DFT results

O15Sr5Ta4 (space group P-3c1) was studied in DFT-HSE06, where its calculated Eg equals 4.67 eV. As measured, O15Sr5Ta4 (P-3m1) has a band gap of 4.51 eV (powder, optical absorption).